DFT results

Formula	Space group	System	measured	Method	Result
Be2CdSSe2	Cmc21	fixed Be2ZnSSe2 cell	-	evGW@r2SCAN	calculated smallest valence-to-conduction band gap at the same k-point 4.566 eV
In4GaP3As2	R3m	+3% [11-20] uniaxial strain	-	DFT (r2SCAN)	E_strain 6.126 meV/atom; σ_uniaxial (tensile > 0) 2.508 GPa
InAu2Sb	R-3m	-	-	DFT (r2SCAN)	cell volume per atom 22.9 Å³ per atom
W8Pd	I4/mmm	-	-	PET-MAD-S 1.6 (machine-learned potential)	Voigt–Reuss–Hill shear modulus 110.2 GPa; E_Hill 288.2 GPa; stiffness matrix element C11 368.0 GPa; stiffness matrix element C12 203.5 GPa; stiffness matrix element C13 170.5 GPa; stiffness matrix element C33 429.8 GPa
rock salt indium(III) arsenide	Fm-3m	+1% biaxial strain parallel to (001)	unstrained InAs (cubic -43m, F-43m): density = 5672 kg/m³	DFT (r2SCAN)	D_calc 6.753 g/cm^3; average nearest-neighbor distance ⟨dNN⟩ 2.832 Å; shortest As nearest-neighbour distance 2.832 Å; distance from arsenic to the furthest atom in its first coordination sphere 2.870 Å; strain perpendicular to the (001) plane -0.334 %
Sc2CaSnO6	R3	-	-	DFT (PBEsol)	stiffness matrix element C13 100.0 GPa; stiffness matrix element C33 216.4 GPa; stiffness matrix element C44 71.07 GPa; isotropic Poisson ratio (VRH) 0.305; isotropic aggregate VP 7.369 km s⁻¹; speed of sound (shear waves, polycrystal) 3.900 km s⁻¹
Zr5Mo2	I4/mmm	-	-	PET-OMAD-S (machine-learned potential)	cell volume per atom 19.8 Å³ per atom
defect chalcopyrite cadmium indium telluride	-	pressurized to 3 GPa	CdIn2Te4 (I-4) at ambient pressure: thermal conductivity = 1.2 W/(m K) (300 K)	DFT (r2SCAN)	lowest q = 0 optical phonon frequency ν_opt (minus sign if imaginary) 44.97 cm^-1; average κL at room temperature 2.728 W m⁻¹ K⁻¹; lattice thermal conductivity perpendicular to the c axis at room temperature 2.751 W m⁻¹ K⁻¹; lattice thermal conductivity parallel to c (300 K) 2.683 W m⁻¹ K⁻¹; mean phonon thermal conductivity κph at room temperature, excluding phonon-isotope scattering 2.762 W m⁻¹ K⁻¹